formula  space group  system  expt.  method  remark  result
Ba₆ScPbO₂  Fm-3m  -  -  DFT (PBEsol)  doubtful: the average over energy may be far from the value at the Fermi level itself, and can even change the other way  density of states N(E) averaged over approximately E_F ± 0.4 eV 1.081 states/eV per atom
NbIr3  Pm-3m  Sb substituting for Ir, 1 in 24  -  DFT-LDA  doubtful: it includes the strain energy of another functional's geometry  energy of substitution 1.76 eV
Cs2CaCl2I2  I4/mmm  -  -  hybrid DFT (HSE06)  -  conduction-band effective mass 0.34 m_0
ordered Al₀.₇₅In₀.₂₅N  Amm2  -  -  r²SCAN+D3(BJ)  -  mean atomic volume 12.0 Å³/atom
Ag₄CuAl₃  P2/m  neutral aluminum vacancy (next to 8 Ag and 4 Al), supercell of 32 atoms  -  HISS  -  density of states N(E) averaged over approximately E_F ± 0.4 eV 0.224 states/eV per atom
Sc6Ru5Ag  Immm  -  -  DFT (r2SCAN)  -  computed band gap 0.00 eV
Ti₅Ni₃ (110) surface  P4/mmm  6.3 Å slab  -  hybrid DFT (HSE06)  -  work function 3.84 eV
RbKBa4Bi2O10  C2/m  -  -  DFT (r2SCAN)  -  conduction-band effective mass 0.75 m_0
CaP  P-62m  substitutional lead impurity at the phosphorus site (site 1 of 2), 1 of 18 replaced  -  r²SCAN+rVV10  -  energy of substitution 2.61 eV
rock-salt SrPo (001) surface  -  13.5 Å slab  -  DFT (PBEsol)  -  surface energy 0.31 J/m2
LaRuIrAsP  C222₁  -  -  DFT (PBEsol)  doubtful: the cell and its end members may not have kept one structure  excess enthalpy over a mechanical mixture of I-4m2 LaRuIrAs₂ and I-4m2 LaRuIrP₂ -3.561 meV/atom
TiCu₄ZnAl₂  P4/mmm  substitutional gold impurity at the zinc site, 1 of 4 replaced  -  SG4  -  density of states N(E) averaged over approximately E_F ± 0.4 eV 0.427 states/eV per atom
YCu3Al2  P6/mmm  neutral Al vacancy, 54-atom cell, from the pure elements  -  PET-OMat-S (machine-learned potential)  -  defect formation enthalpy ΔH_f 1.55 eV
Ir₄InSe₈ (001) surface  F-43m  10.6 Å slab  -  DFT (r2SCAN)  -  work function 5.29 eV
Rb₂OsF₆ (111) surface  Fm-3m  14.9 Å slab  -  hybrid DFT (HSE06)  -  net magnetization 0.22 Bohr magnetons per atom
CuI  P-3m1  sheet, 2 layers  bulk CuI (F-43m): band gap = 3.0 eV (approximate)  HSE06+D3  -  computed minimum vertical band gap 3.163 eV; hole effective mass m_h* harmonically averaged over directions 0.503 m_0
Ca2YZn3  P4/mmm  -  -  DFT (PBEsol)  -  elastic modulus C33 67.00 GPa; elastic modulus C44 37.56 GPa; Poisson's ratio (Voigt–Reuss–Hill average) 0.254; longitudinal sound velocity v_l (polycrystalline) 4.252 km s⁻¹; transverse sound velocity v_t of the polycrystalline aggregate 2.442 km s⁻¹; Debye characteristic temperature from elastic data 284.3 K
scheelite-type LuVO₄  -  substitutional selenium impurity at the oxygen site, dopant: Se, 3.12%  undoped LuVO4 (I41/amd): band gap = 3.87 eV (luminescence excitation spectra)  hybrid DFT (HSE06)  -  computed largest energy gap near the Fermi level 2.594 eV; computed E_LUMO − E_HOMO 2.594 eV
La₂Rh₃Ge  R-3m  neutral lanthanum vacancy, 24-atom supercell, referenced to the pure elements  -  DFT (PBEsol)  -  defect formation enthalpy ΔH_f 1.90 eV
BeCdZn₂S₄  Cm  substitutional phosphorus impurity at the sulfur site (site 1 of 8), 1 of 16 replaced  -  DFT (PBEsol)  doubtful  energy of substitution 2.12 eV
PdSe₂  -  slab model of the (11-20) surface, thickness t ≈ 8 Å  -  DFT (r2SCAN)  -  work function 4.83 eV
1T-VSe₂  -  substitutional tellurium impurity at the selenium site, 1 of 18 replaced  -  PBEsol+DMFT  -  long-time d-shell moment in the paramagnet (maximum over sites) 0.810 μ_B; largest unscreened (instantaneous) d-shell local moment 2.015 μ_B
Mg₂Cu₃Ga  P6₃/mmc  substitutional lithium impurity at the gallium site, 1 of 6 replaced  -  DFT (PBEsol)  -  density of states N(E) averaged over approximately E_F ± 0.4 eV 0.298 states/eV per atom
Ga₄NP₃  Pmm2  substitutional tellurium impurity at the phosphorus site (site 2 of 2), 1 of 12 replaced  -  DFT (PBEsol)  -  density of states N(E) averaged over approximately E_F ± 0.4 eV 0.104 states/eV per atom